compound	space group	case	method	remark	result	observed
LiTiRuP	F-43m	-	LDA	-	volume 12 Å³/atom	-
Au3Zn	P-6m2	-	optB88-vdW	-	energy of formation -0.1 eV/atom	-
LaBiO4	I41/a	-	HSE06	-	calculated smallest direct gap 2.757 eV	-
SrCa4CdTe6	C2/m	-	PBEsol	-	energy of formation -1.4 eV/atom	-
Ru3Pt	Pm-3m	-	r²SCAN	-	volume 14 Å³/atom	-
WRh	P4/mmm	-	PET-OMat-S (machine-learned potential)	-	energy of formation -0.2 eV/atom	-
roquesite (copper indium disulfide)	-	+2% biaxial strain in the (001) plane	N12-SX	-	calculated band gap 1.3 eV	unstrained CuInS2 (chalcopyrite, I-42d): band gap = 1.53 eV (single crystal, 300 K, spectroscopic ellipsometry)
HfSn2GeO8	Immm	-	PET-MAD-S 1.6+D3(BJ) (machine-learned potential)	-	shear modulus (Hill average) 106.7 GPa; Young's modulus (Hill average) 274.7 GPa; Poisson's ratio (Hill average) 0.288; longitudinal speed of sound in a polycrystal 6.932 km/s; transverse speed of sound in a polycrystal 3.784 km/s; elastic Debye temperature 557.4 K	-
Au2SnSb2	C2/m	-	AM05	-	density of states within about 0.4 eV of the Fermi level 0.466 states/eV per atom	-
La2NiIr	Cm	-	PET-OMat-S (machine-learned potential)	-	highest zone-centre vibration of the computed cell 246.6 cm⁻¹; energy of mixing from LaIr and LaNi in the R-3m structure -31.05 meV/atom	-
YAl3Si2O10	Pnn2	-	r²SCAN	-	mean electron mass 0.45 m_e	-
Cs2RbTlCl4	I4/mmm	+2% uniaxial strain along [001]	PBEsol+D3(BJ)	without LO-TO splitting	top optical phonon 152 cm-1	-
Sc2ZrS4	Cmmm	-	HSE06	-	energy of formation -2.0 eV/atom	-
Ta2Nb2CN	P3m1	+2% biaxial strain in the (11-20) plane, other dimensions held	r²SCAN	-	lowest optical phonon at the zone centre (negative if imaginary) 64.91 cm⁻¹	-
A15 V3Co	-	-	PBEsol+DMFT	-	largest lasting moment of a d shell in the paramagnet 0.148 μB; largest instantaneous moment of a d shell 1.871 μB; mass enhancement of the quasiparticles 1.315	-
GaAl4AsSb4	R3m	-	r²SCAN	-	lattice constant a 4.303 Å; lattice constant c 52.64 Å; density 4.364 g/cm³; mean distance to the nearest neighbour 2.606 Å	-
Ca2InSn	P4/mmm	-	HSE06	-	calculated band gap 0.0 eV	-
bismuthinite (bismuth sulphide)	Pnma	-	r²SCAN+D3(BJ)	-	volume 25 Å³/atom	volume = 25.11 Å³/atom (diffraction)
AlB2N3	Cm	-2% uniaxial strain along [100]	rev-vdW-DF2	-	energy relative to the unstrained cell 2.745 meV/atom; uniaxial stress, positive in tension -4.921 GPa	-
Cs2Na2HfTe4	C222	-	HSE06	-	calculated band gap 2.9 eV	-
cubic BAs	F-43m	-0.8% uniaxial strain along [110]	r²SCAN	-	density 5.224 g/cm³; mean distance to the nearest neighbour 2.065 Å; shortest distance from As to its first shell of neighbours 2.065 Å; longest distance from As to its first shell of neighbours 2.072 Å; mean transverse strain 0.099 %	unstrained BAs (zincblende, F-43m): density = 5.22 g/cm³ (300 K)
ordered SrCo3Al1.5Ga0.5	P-6m2	-	PBEsol	-	calculated band gap 0.0 eV	-
marcasite-type iron diselenide	-	at 8 GPa	TM	-	volume 15 Å³/atom	FeSe2 (Pnnm) at ambient pressure: volume = 16.58 Å³/atom (diffraction)
Sr2Cu2ZrSe5	C2/m	-	HSE06	-	calculated smallest direct gap 0.875 eV	-
Y3Zn2In	P4/mmm	-	HSE12s	-	density of states within about 0.4 eV of the Fermi level 0.588 states/eV per atom	-
ZrAlGe	P-62m	-	PBEsol	doubtful: the cell is unstable against strain in DFT	elastic constant C11 110.3 GPa; elastic constant C12 164.3 GPa; elastic constant C13 85.71 GPa; elastic constant C33 180.0 GPa; elastic constant C44 34.41 GPa	-
ZnSnP2	P-4m2	at 4 GPa	PET-OMat-S (machine-learned potential)	-	mean lattice thermal conductivity at 300 K 53.89 W/(m K); lattice thermal conductivity across the c axis at 300 K 55.93 W/(m K); lattice thermal conductivity along the c axis at 300 K 49.81 W/(m K); mean lattice thermal conductivity at 300 K with a single isotope of each element 64.98 W/(m K)	ZnSnP2 (I-42d) at ambient pressure: thermal conductivity = 4.2 W/(m K) (polycrystal, 300 K, flash thermal diffusivity)
monteponite (cadmium monoxide)	-	-	r²SCAN	-	density 8.184 g/cm³; mean distance to the nearest neighbour 2.353 Å; lattice constant a 4.706 Å; mean distance from the Cd site to its 6 nearest neighbours 2.353 Å	density = 8.2 g/cm³ (rock-salt), a = 4.69 Å (sodium chloride structure, 298 K)
Ag4Au2In	Cm	-	PBEsol	-	bulk modulus 124 GPa	-
TiTaWMo	Cmm2	-	PBEsol	without LO-TO splitting	top optical phonon 242 cm-1	-
LaTi2Ga2	I4/mmm	-	MS-PBEl	-	calculated band gap 0.0 eV	-
barium hexafluorostannate (BaSnF6)	Fm-3m	+1.6% biaxial strain in the (001) plane	r²SCAN	without LO-TO splitting	top optical phonon 587 cm-1	-